Task: estimate the r2SCAN+rVV10 result for the (1 1 0) face of Ga3CdLiAs4 in P-43m, No. 215.
Answer: surface energy σ 0.66 J/m²

Q: What does HSE06 hybrid DFT give for TlBaTiNbO6 in R3m?
A: The cell volume per atom is 13.4 Å³ per atom.

Q: What does r2SCAN meta-GGA give for SrHoNiH5 in P21/c?
A: The cell volume per atom is 12.2 Å³ per atom.

Task: estimate the r2SCAN meta-GGA result for WScMgLiN4 in Pc, No. 7.
Answer: hydrostatic piezoelectric coefficient d_h 16.6 pC/N, largest shear component of the piezoelectric tensor d_ij 36.7 pC/N, k²_max (thickness-shear mode) 28.6 % and clamped piezoelectric film sensing FoM 12.0 GV/m

Task: estimate the HSE06 hybrid DFT result for AlGaZnGeN4 in I-4, No. 82.
Answer: computed bandgap 3.69 eV

Experimentally, ZnS (R3m) has a volume of 19.85 Å³/atom (15-layer polytype, diffraction).
Q: What does HSE06 hybrid DFT give for 15R-ZnS in R3m, No. 160?
A: The cell volume per atom is 20.0 Å³ per atom.

Q: What does a photodiode's simulation (drift-diffusion, with HSE06's gap and AMSET on r2SCAN's bands) give for Sr2Mg2As3 in C2/m?
A: The photodiode 3 dB bandwidth is 1.31 GHz, the η × f_3dB is 1.31 GHz, the saturation photocurrent density is 117.8 A/cm² and the QE (λ = 670 nm) is 100 %.

Q: What does phonons alone in r2SCAN, at 300 K give for In3GeO6 in Cmc21?
A: The r2SCAN electron mean free path at 300 K is 12.1 nm.

Q: What does r2SCAN meta-GGA give for MoSc2N4 in Fd-3m, No. 227?
A: The formation energy from the elements is -1.32 eV/atom.

Task: estimate the a learned potential, harmonic, on a structure that the potential relaxed and DFT didn't result for NF3 in P63mc, No. 186.
Answer: frequency of the softest zone-centre optic mode with a machine-learning interatomic potential (negative when imaginary) 8 cm-1, maximum phonon frequency at Γ from a machine-learned interatomic potential (no NAC) 1054 cm-1, lowest vibrational wavenumber among modes that double the unit cell (machine-learned force field, negative when imaginary) 20 cm-1, wavenumber of the largest imaginary mode from a machine-learned force field (written as negative, 0 if absent) 0 cm-1, highest phonon frequency from a machine-learned interatomic potential 1054 cm-1 and first moment of the normalised phonon DOS from a machine-learned potential 405 cm-1

Q: What does r2SCAN+U give for AlMoO3 in P63/mmc?
A: The formation energy from the elements is -2.65 eV/atom.

Task: estimate the r2SCAN meta-GGA result for the (311) surface of BiGaO4 in Cmmm.
Answer: ionisation energy 6.00 eV